Computed values

At the GGA-PBEsol level, SnGeSi2O8 (space group C2) shows an isotropic shear modulus μ (Hill approximation) of 21.76 GPa, a Hill-averaged Young's modulus of 43.06 GPa, a highest zone-center phonon frequency of the computed cell of 1070 cm-1 and a ΔE_mix vs. C2221 SnSiO4 and C2221 GeSiO4 of 0.680 meV atom⁻¹. At the PET-OMAD-S+D3(BJ) (machine-learned potential) level, LiNaCl2 (space group P4/mmm) shows an isotropic shear modulus μ (Hill approximation) of 21.19 GPa, a Hill-averaged Young's modulus of 52.36 GPa, an elastic tensor component C11 of 59.61 GPa, an elastic tensor component C12 of 26.42 GPa, an elastic tensor component C13 of 12.93 GPa and an elastic tensor component C33 of 73.48 GPa. According to PET-OMat-S+D3(BJ) (machine-learned potential), SnGeSb4Se8 (space group Cm) has an isotropic shear modulus μ (Hill approximation) of 17.13 GPa and a Hill-averaged Young's modulus of 45.05 GPa. According to MACE-MPA-0 (machine-learned potential), HfTi2CN2 (space group Immm) has an isotropic shear modulus μ (Hill approximation) of 179.8 GPa and a Hill-averaged Young's modulus of 441.8 GPa. At the GGA-PBEsol level, CaMg4O5 (space group R-3m) shows an isotropic shear modulus μ (Hill approximation) of 107.5 GPa, a Hill-averaged Young's modulus of 259.6 GPa, an elastic tensor component C11 of 289.2 GPa and an elastic tensor component C12 of 80.92 GPa. At the PBE+D3(BJ) level, GaInSSe (space group P-3m1) shows an isotropic shear modulus μ (Hill approximation) of 17.64 GPa, a Hill-averaged Young's modulus of 44.47 GPa, an elastic tensor component C11 of 80.44 GPa, an elastic tensor component C12 of 24.46 GPa and an elastic tensor component C13 of 12.20 GPa. At the MACE-MPA-0+D3(BJ) (machine-learned potential) level, InLu2GaO6 (space group R3) shows an isotropic shear modulus μ (Hill approximation) of 67.76 GPa, a Hill-averaged Young's modulus of 178.7 GPa, an elastic tensor component C11 of 285.0 GPa, an elastic tensor component C12 of 150.4 GPa, an elastic tensor component C13 of 108.3 GPa and an elastic tensor component C33 of 205.8 GPa. At the PET-OMAD-S+D3(BJ) (machine-learned potential) level, Sc2InAlN4 (space group P3m1) shows an isotropic shear modulus μ (Hill approximation) of 41.83 GPa, a Hill-averaged Young's modulus of 114.7 GPa, an elastic tensor component C11 of 233.2 GPa, an elastic tensor component C12 of 126.4 GPa, an elastic tensor component C13 of 131.3 GPa and an elastic tensor component C33 of 143.8 GPa. According to PET-OMat-S (machine-learned potential), Ti4Hf2C3N3 (space group Cm) has an isotropic shear modulus μ (Hill approximation) of 172.3 GPa, a Hill-averaged Young's modulus of 420.1 GPa and a polycrystalline Poisson's ratio ν (Hill average) of 0.219. According to PET-OMAD-S (machine-learned potential), Zn4Mg3S3Se4 (space group Imm2) has an isotropic shear modulus μ (Hill approximation) of 22.51 GPa and a Hill-averaged Young's modulus of 59.95 GPa. At the PET-OMat-S (machine-learned potential) level, Mg2Si (space group Fm-3m) shows an isotropic shear modulus μ (Hill approximation) of 45.83 GPa, a Hill-averaged Young's modulus of 110.0 GPa, an elastic tensor component C11 of 126.9 GPa, an elastic tensor component C12 of 28.28 GPa, an elastic tensor component C44 of 43.64 GPa and a polycrystalline Poisson's ratio ν (Hill average) of 0.200. In experiments on it, the shear modulus is 47.6 GPa (single crystal, isotropic average of measured single-crystal elastic constants), the Young's modulus is 120 GPa (antifluorite), the C11 is 121 GPa (300 K), the C12 is 22 GPa, the C44 is 46 GPa and the Poisson's ratio is 0.18. According to GGA-PBE, AlScInYN4 (space group P2/m) has an isotropic shear modulus μ (Hill approximation) of 99.59 GPa, a Hill-averaged Young's modulus of 252.8 GPa, a highest zone-center phonon frequency of the computed cell of 609.1 cm-1, a polycrystalline Poisson's ratio ν (Hill average) of 0.269, a polycrystalline longitudinal sound velocity of 7.385 km s⁻¹ and a shear sound speed (polycrystalline) of 4.150 km s⁻¹. At the GFN1-xTB (tight binding) level, SnCSi6 (space group Pm) shows an isotropic shear modulus μ (Hill approximation) of 42.60 GPa, a Hill-averaged Young's modulus of 111.5 GPa, a highest zone-center phonon frequency of the computed cell of 714.4 cm-1, a polycrystalline Poisson's ratio ν (Hill average) of 0.309, an empirically predicted hardness HV of 6.432 GPa and a polycrystalline longitudinal sound velocity of 7.040 km s⁻¹. At the MACE-MPA-0 (machine-learned potential) level, LuYO3 (space group R3c) shows an isotropic shear modulus μ (Hill approximation) of 70.07 GPa, a Hill-averaged Young's modulus of 181.2 GPa, an elastic tensor component C11 of 266.3 GPa, an elastic tensor component C12 of 130.4 GPa, an elastic tensor component C13 of 89.26 GPa and an elastic tensor component C33 of 194.5 GPa. According to MACE-MPA-0 (machine-learned potential), Ga2Al3P2As3 (space group Cm) has an isotropic shear modulus μ (Hill approximation) of 39.21 GPa, a Hill-averaged Young's modulus of 101.6 GPa, a polycrystalline Poisson's ratio ν (Hill average) of 0.296, an empirically predicted hardness HV of 5.921 GPa, a polycrystalline longitudinal sound velocity of 5.991 km s⁻¹ and a shear sound speed (polycrystalline) of 3.225 km s⁻¹. At the SevenNet-0 (machine-learned potential) level, Ta2LiNaO6 (space group R3) shows an isotropic shear modulus μ (Hill approximation) of 31.30 GPa, a Hill-averaged Young's modulus of 81.69 GPa, an elastic tensor component C11 of 179.8 GPa, an elastic tensor component C12 of 87.99 GPa, an elastic tensor component C13 of 22.64 GPa and an elastic tensor component C33 of 80.97 GPa. At the PBEsol+D3(BJ) level, SnRb2I6 (space group Fm-3m) (remark: doubtful: the run may have ended in a false, metastable or unconverged electronic or spin state) shows an isotropic shear modulus μ (Hill approximation) of 5.79 GPa, a Hill-averaged Young's modulus of 16.08 GPa, an elastic tensor component C11 of 25.68 GPa, an elastic tensor component C12 of 23.74 GPa and a polycrystalline Poisson's ratio ν (Hill average) of 0.390. At the SevenNet-l3i5+D3(BJ) (machine-learned potential) level, Al2Ga5InSe8 (space group P3m1) shows an isotropic shear modulus μ (Hill approximation) of 13.52 GPa, a Hill-averaged Young's modulus of 35.45 GPa, an elastic tensor component C11 of 77.34 GPa, an elastic tensor component C12 of 33.69 GPa, an elastic tensor component C13 of 11.91 GPa and an elastic tensor component C33 of 38.22 GPa. According to SevenNet-0 (machine-learned potential), InTiO3 (space group R3c) has an isotropic shear modulus μ (Hill approximation) of 49.33 GPa, a Hill-averaged Young's modulus of 131.0 GPa and a highest zone-center phonon frequency of the computed cell of 521.1 cm-1. According to MACE-MPA-0 (machine-learned potential), Ni2PtIrSi4 (space group Pm) has an isotropic shear modulus μ (Hill approximation) of 81.36 GPa, a Hill-averaged Young's modulus of 211.6 GPa and a polycrystalline Poisson's ratio ν (Hill average) of 0.300. According to MACE-MPA-0 (machine-learned potential), NiCuAl2 (space group P4/mmm) has an isotropic shear modulus μ (Hill approximation) of 50.85 GPa, a Hill-averaged Young's modulus of 136.8 GPa, an elastic tensor component C11 of 182.0 GPa, an elastic tensor component C12 of 128.7 GPa, an elastic tensor component C13 of 136.2 GPa and an elastic tensor component C33 of 162.5 GPa. According to SevenNet-l3i5 (machine-learned potential), Ge5Si9 (space group Imm2) has an isotropic shear modulus μ (Hill approximation) of 41.14 GPa and a Hill-averaged Young's modulus of 105.8 GPa. At the PET-MAD-S 1.6 (machine-learned potential) level, NbTa2C3 (space group Immm) shows an isotropic shear modulus μ (Hill approximation) of 137.8 GPa, a Hill-averaged Young's modulus of 348.0 GPa, a highest zone-center phonon frequency of the computed cell of 588.5 cm-1, a ΔE_mix vs. Fm-3m TaC and Fm-3m NbC of -13.51 meV atom⁻¹, a polycrystalline Poisson's ratio ν (Hill average) of 0.263 and a polycrystalline longitudinal sound velocity of 5.934 km s⁻¹. According to PET-OMAD-S (machine-learned potential), Nb4Si3C (space group Pm-3m) has an isotropic shear modulus μ (Hill approximation) of 72.85 GPa, a Hill-averaged Young's modulus of 192.4 GPa and a highest zone-center phonon frequency of the computed cell of 437.9 cm-1. According to GGA-PBE, Y4NiPt3Sb4 (space group P-43m) has an isotropic shear modulus μ (Hill approximation) of 49.07 GPa, a Hill-averaged Young's modulus of 125.8 GPa, a highest zone-center phonon frequency of the computed cell of 199.4 cm-1, a ΔE_mix vs. F-43m YNiSb and F-43m YPtSb of 8.176 meV atom⁻¹, a polycrystalline Poisson's ratio ν (Hill average) of 0.281 and a polycrystalline longitudinal sound velocity of 4.295 km s⁻¹. According to SevenNet-l3i5+D3(BJ) (machine-learned potential), ScTaO4 (space group I-4m2) has an isotropic shear modulus μ (Hill approximation) of 49.18 GPa, a Hill-averaged Young's modulus of 135.1 GPa, an elastic tensor component C11 of 379.2 GPa, an elastic tensor component C12 of 100.9 GPa, an elastic tensor component C13 of 127.6 GPa and an elastic tensor component C33 of 195.8 GPa. According to PBEsol+D3(BJ), Ga2AlAsSb2 (space group Cmc21) has an isotropic shear modulus μ (Hill approximation) of 32.05 GPa, a Hill-averaged Young's modulus of 81.76 GPa, a polycrystalline Poisson's ratio ν (Hill average) of 0.275 and an empirically predicted hardness HV of 4.840 GPa. At the PET-OMat-S (machine-learned potential) level, NiFeB (space group Ima2) shows an isotropic shear modulus μ (Hill approximation) of 94.66 GPa, a Hill-averaged Young's modulus of 250.9 GPa, a polycrystalline Poisson's ratio ν (Hill average) of 0.326, a polycrystalline longitudinal sound velocity of 6.856 km s⁻¹, a shear sound speed (polycrystalline) of 3.488 km s⁻¹ and a Debye temperature from elastic constants of 561.2 K. According to MACE-MPA-0 (machine-learned potential), AlScGaInO6 (space group R3) has an isotropic shear modulus μ (Hill approximation) of 84.12 GPa, a Hill-averaged Young's modulus of 219.1 GPa, an elastic tensor component C11 of 322.9 GPa, an elastic tensor component C12 of 150.2 GPa, an elastic tensor component C13 of 114.9 GPa and an elastic tensor component C33 of 272.4 GPa. According to SevenNet-0 (machine-learned potential), ZnMgO2 (space group P3m1) has an isotropic shear modulus μ (Hill approximation) of 44.04 GPa, a Hill-averaged Young's modulus of 118.1 GPa, an elastic tensor component C11 of 187.6 GPa, an elastic tensor component C12 of 102.7 GPa, an elastic tensor component C13 of 88.52 GPa and an elastic tensor component C33 of 180.5 GPa. At the GGA-PBEsol level, SrCaSbI (space group P4/mmm) (remark: doubtful) shows an isotropic shear modulus μ (Hill approximation) of 16.97 GPa, a Hill-averaged Young's modulus of 43.20 GPa, an elastic tensor component C11 of 44.08 GPa, an elastic tensor component C12 of 32.56 GPa, an elastic tensor component C13 of 7.14 GPa and an elastic tensor component C33 of 108.9 GPa. According to PBE+D4, HgCdTe2 (space group P-4m2) (remark: doubtful) has an isotropic shear modulus μ (Hill approximation) of 9.25 GPa, a Hill-averaged Young's modulus of 25.64 GPa, a polycrystalline Poisson's ratio ν (Hill average) of 0.387, a polycrystalline longitudinal sound velocity of 2.739 km s⁻¹, a shear sound speed (polycrystalline) of 1.178 km s⁻¹ and a Debye temperature from elastic constants of 120.7 K.